{"formula": "BaMgAsBr", "sg": "P4/nmm, tetragonal", "xc": "PET-MAD-S 1.6 (machine-learned potential)", "G_VRH [GPa]": 17.41, "modulus of elasticity (Hill average) [GPa]": 44.31, "C11 [GPa]": 61.43, "C12 [GPa]": 23.58, "C13 [GPa]": 18.92, "C33 [GPa]": 49.23}
{"formula": "Ge5C", "sg": "P3m1, trigonal", "xc": "r²SCAN", "remark": "without LO-TO splitting", "ω_max(Γ) [cm⁻¹]": 636}
{"formula": "In3AlN4", "sg": "P-43m, cubic", "case": "(001)-plane biaxial strain: -1%", "xc": "optB88-vdW", "calculated direct band gap [eV]": 0.574}
{"formula": "Ir7Zn", "sg": "Fm-3m, cubic", "xc": "GGA-PBEsol", "G_VRH [GPa]": 181.7, "modulus of elasticity (Hill average) [GPa]": 464.4, "C11 [GPa]": 510.4, "C12 [GPa]": 267.3, "C44 [GPa]": 237.9, "isotropic Poisson ratio (VRH)": 0.278}
{"formula": "Sr4HfPbO8", "sg": "P2/m, monoclinic", "xc": "r²SCAN", "remark": "without LO-TO splitting", "ω_max(Γ) [cm⁻¹]": 630}
{"formula": "SrY2O4", "sg": "Fd-3m", "measured": "SrY2O4 (Pnma): static permittivity 15.4 (polycrystal, microwave measurement at 11 GHz)", "xc": "GGA-PBEsol", "εs": 13.8}
{"formula": "Sr2Ga2Al2TeS7", "sg": "Cm", "case": "+2.4% uniaxial strain along [100]", "xc": "GGA-PBEsol", "remark": "without LO-TO splitting", "ω_max(Γ) [cm⁻¹]": 456}
{"formula": "TaNbC", "sg": "P31m, trigonal", "xc": "SevenNet-0 (machine-learned potential)", "bulk modulus K [GPa]": 275}
{"formula": "SrCaC4N4S4", "sg": "C2", "xc": "GGA-PBEsol", "Debye temperature derived from elastic moduli [K]": 324.7}
{"formula": "BaCaCuIn", "sg": "R3m, rhombohedral", "xc": "HSE", "enthalpy of formation [eV atom⁻¹]": -0.22}
{"formula": "MnNi3Ga2", "sg": "P-3m1, trigonal", "case": "(0001) plane strained biaxially by +1.5%, remaining dimensions unchanged", "xc": "MS-PBEl", "N(E) within ~0.2 eV of EF [states/eV per atom]": 0.602, "spin polarization near EF [%]": -25.65, "maximum local spin moment [μ_B]": 3.771}
{"formula": "TaNb3Ni2", "sg": "Fmm2", "xc": "r²SCAN", "remark": "without LO-TO splitting", "ω_max(Γ) [cm⁻¹]": 326}
{"formula": "YHfInAl", "sg": "P4mm, tetragonal", "xc": "HSE", "N(E) within ~0.2 eV of EF [states/eV per atom]": 0.636}
{"formula": "TaNb3V4Al4", "sg": "Pmm2", "xc": "r2SCAN+SOC", "volume per atom [Å^3/atom]": 15.5}
{"formula": "SiN2", "sg": "Pa-3, cubic", "case": "[111] axis strained uniaxially by -2%", "xc": "r2SCAN+D3(BJ)", "εs": 10.2}
{"formula": "Na2CoSnO4", "sg": "P2/m, monoclinic", "xc": "SOGGA", "remark": "doubtful: it includes the strain energy of another functional's geometry", "enthalpy of formation [eV atom⁻¹]": -1.45}
{"formula": "Ti2CuAg3", "sg": "P-6m2, hexagonal", "case": "(11-20) plane strained biaxially by +1.5%, remaining dimensions unchanged", "xc": "GGA-PBEsol", "remark": "without LO-TO splitting", "ω_max(Γ) [cm⁻¹]": 209}
{"formula": "rhombohedral LaAlO3", "sg": "R-3c", "case": "-3% biaxial strain in the (0001) plane", "measured": "unstrained LaAlO3 (R-3c): volume 10.85 Å³/atom (diffraction)", "xc": "MACE-MPA-0 (machine-learned potential)", "volume per atom [Å^3/atom]": 10.7}
{"formula": "FrK3I4", "sg": "Cmmm, orthorhombic", "xc": "GGA-PBEsol", "enthalpy of formation [eV atom⁻¹]": -1.61}
{"formula": "Pt2Cu", "sg": "C2/c, monoclinic", "xc": "GGA-PBEsol", "N(E) within ~0.2 eV of EF [states/eV per atom]": 1.131, "direction-averaged Drude plasma frequency [eV]": 4.610, "orientation-averaged ρλ product [10⁻¹⁶ Ω m²]": 8.369}
{"formula": "SrMg6InGa", "sg": "P4mm", "xc": "GGA-PBEsol", "N(E) within ~0.4 eV of EF [states/eV per atom]": 0.401, "G_VRH [GPa]": 22.53, "modulus of elasticity (Hill average) [GPa]": 56.68, "Γ-point frequency of the computational cell's topmost phonon branch [cm⁻¹]": 252.1, "ΔH_mix relative to SrMg6Ga2 (P4/mmm) and SrMg6In2 (P4/mmm) [meV per atom]": 1.098, "isotropic Poisson ratio (VRH)": 0.258}
{"formula": "Pt3Al", "sg": "P-6m2, hexagonal", "xc": "r²SCAN", "volume per atom [Å^3/atom]": 15.0}
{"formula": "MgCd3S2Se2", "sg": "R3m, rhombohedral", "xc": "HSE", "calculated direct band gap [eV]": 1.293}
{"formula": "SnSi3", "sg": "P-4m2, tetragonal", "case": "external pressure of 0.5 GPa", "xc": "WC", "remark": "doubtful: the gap is so narrow that the bands may be crossed or inverted", "calculated direct band gap [eV]": 0.402}